First-principles data

We ran r2SCAN on Ba3Lu4O9 in R3 and found that its lowest zone-center optical phonon frequency (negative if imaginary) is 33.93 1/cm, its relative permittivity ε_r (electronic contribution, averaged over directions) is 4.011, its n_∞ (orientational average) is 2.003 and its birefringence Δn (n_e − n_o) is 0.035.
When Lu2ZrO5 in C2/c is calculated with HSE06, the theoretical band gap E_g is 5.93 eV.
When Nb₃Ir in Pm-3n is calculated with r2SCAN, the highest phonon frequency at q = 0 for the cell used in the calculation is 303.4 1/cm, the isotropic Poisson ratio (VRH) is 0.295, the isotropic aggregate V_P is 5.790 km/s, the transverse acoustic velocity v_T in polycrystalline form is 3.120 km/s and the θ_D from elastic constants is 402.8 K. When it is measured, the Debye temperature is 409 K (polycrystal, calorimetric, low-temperature specific heat).
We ran LDA on In₂GaN₃ in P-3m1 (with the lattice vectors of Sc₂GaN₃) (remark: doubtful) and found that its hole effective mass (harmonic mean over directions) is 0.571 m_e.
We ran PBEsol on Al₅P₃As₂ in I-4m2 (remark: without LO-TO splitting) and found that its top zone-centre optical mode is 458 1/cm.
We ran r2SCAN on ScPS₂Se₂ in C2 and found that its hole effective mass (harmonic mean over directions) is 1.216 m_e.
When AgPF₆ in Fm-3m is calculated with HSE06, the theoretical band gap E_g is 5.27 eV.
We ran HSE06 on CdHg4Se4Te in Imm2 and found that its ΔH_f is -0.38 eV per atom.
We ran PET-MAD-S 1.6 (machine-learned potential) on W₂CSi in Pmm2 and found that its lowest zone-center optical phonon frequency (negative if imaginary) is 127.6 1/cm.
We ran r2SCAN on CaAuF5 in P-1 (remark: doubtful: two programs disagree under PBEsol) and found that its b lattice parameter is 5.085 angstrom.
We ran GFN1-xTB (tight binding) on Nb₄S₃Se₅ in P3m1 (remark: doubtful: it relaxed to a cell whose proportions differ from the given one's by over 8%) and found that its theoretical band gap E_g is 0.00 eV.
We ran SevenNet-0 (machine-learned potential) on Ba₂ZnPb in Fm-3m (remark: without LO-TO splitting) and found that its top zone-centre optical mode is 57 1/cm.
When SrYAgSe3 in Cmcm is calculated with HISS+SOC, the theoretical min. direct gap is 2.706 eV.
When C40 VSi₂ in P6₂22 (under +1.5% shear between [11-20] and [1-100]) is calculated with SevenNet-l3i5 (machine-learned potential), the strain energy per atom is 0.687 meV atom⁻¹ and the shearing stress (τ) is 1.149 GPa.
We ran HSEsol on Li₂AgCu₂ in I4/mmm (remark: doubtful: the cell and its end members may not have kept one structure) and found that its ΔH_mix relative to Ag₃Cu₂ (I4/mmm) and Li₃Cu₂ (I4/mmm) is -70.89 meV atom⁻¹.
We ran PBEsol+SOC on Y₂PtPdP₂ in P-6m2 and found that its theoretical band gap E_g is 0.00 eV.